DFT results

Compound, Space group, System, lab value, Method, Remark, V/N [Å^3/atom]
trigonal Al3Ga2In3N8, P3m1, -, -, SevenNet-0 (machine-learned potential), -, 12.9
1T-HfS2, P-3m1, +0.8% biaxial strain in the (0001) plane, -, PBE+D3(BJ), -, 21.8
trigonal ordered In0.25Ga0.75Se, P3m1, -, -, PBE+D3(BJ), -, 25.7
TaCrN2, P-6, -, -, PW91, -, 10.4
cubic BaN3Sn, Pm-3m, at 3 GPa, -, r2SCAN meta-GGA, -, 15.1
rhombohedral C2SiZr, R3m, -, -, PET-OMat-S (machine-learned potential), -, 13.6
B2 BeNi, -, -, -, DFT (PBEsol), -, 8.6
orthorhombic AgCu5Sn2, Pmm2, -, -, BLYP, -, 16.8
NaTl-type InLi, -, -, volume 19.53 Å³/atom (diffraction), DFT (PBE), -, 20.5
orthorhombic Co5W, Pmmm, -, -, DFT (PBEsol), -, 11.1
cubic O3PbTi, -, Pm-3m starting model, "O3PbTi (P4mm): volume 12.68 Å³/atom (298 K, diffraction)", DFT (PBE), -, 12.5
TaNbC2, R-3m, +2.4% biaxial strain in the (0001) plane, -, PET-OMAD-S (machine-learned potential), -, 11.2
rock-salt PbTe, Fm-3m, -, "volume 33.36 Å³/atom (120 K, diffraction)", DFT (PBEsol), -, 33.8
monoclinic AgCuInSn, Pm, "biaxial ε∥ = -1.2%, (001) plane", -, DFT (PBEsol), -, 19.0
monoclinic ordered NbAs0.25P0.75, C2, "biaxial ε∥ = +1.6%, (001) plane", -, DFT (PBEsol), -, 16.3
D023 Al3Hf, -, at 2.5 GPa, -, r2SCAN meta-GGA, -, 16.5
cubic O4SiTi, F-43m, -, -, DFT (PBE), -, 21.1
tetragonal LaNbSe4, P-4m2, -, -, DFT (PBEsol), -, 25.0
orthorhombic N2TaW, Pmm2, -, -, PET-MAD-S 1.6 (machine-learned potential), -, 10.4
monoclinic CuF4In, C2/m, "biaxial ε∥ = -2.4%, (001) plane", -, PBE+D3(BJ), -, 14.0
trigonal AlN3Sc2, P-3m1, -, -, SCAN, -, 10.3
rhombohedral LiO3Os, R-3c, "biaxial ε∥ = -1.5%, (0001) plane", -, PET-OMAD-S (machine-learned potential), -, 9.6
Sr2HfSnS6, P-3m1, -, -, MACE-MPA-0 (machine-learned potential), -, 25.6
GeSi5N8, I-4, +1.5% biaxial strain in the (100) plane, -, PET-OMat-S (machine-learned potential), -, 10.2
monoclinic IMnPZn, Cm, -, -, DFT (PBE), -, 26.5
tetragonal MgO4Pb3, I4mm, "biaxial ε∥ = +1.5%, (001) plane", -, rev-vdW-DF2, -, 19.5
tetragonal Al8Fe4Th, I4/mmm, -, -, MACE-MPA-0 (machine-learned potential), -, 15.0
B82 InNi2, -, at 10 GPa, InNi2 (P63/mmc) at ambient pressure: volume 12.97 Å³/atom (diffraction), r2SCAN meta-GGA, -, 12.9
CuAu-ordered GaAs0.5Sb0.5, -, -1% axial strain in the [001] direction, -, PW91, -, 27.2
rhombohedral AgO6SbSn2, R3, -, -, optB88-vdW, doubtful: it relaxed to a cell whose proportions differ from the given one's by over 8%, 14.4
trigonal Ba2FN, P-3m1, "biaxial ε∥ = +3%, (0001) plane", -, DFT (PBEsol), -, 22.8
half-Heusler ScAuSn, F-43m, -, volume 22.04 Å³/atom (diffraction), PBEsol+SOC, -, 22.0